Calculated properties

K3WS4 (space group I-43m); LDA; volume: 25.5 Å³/atom
silicon (space group No. 11), P = 2 GPa; r2SCAN; volume: 20.3 Å³/atom; vs experiment: Si (Fd-3m) at ambient pressure: volume 20.02 Å³/atom (diffraction)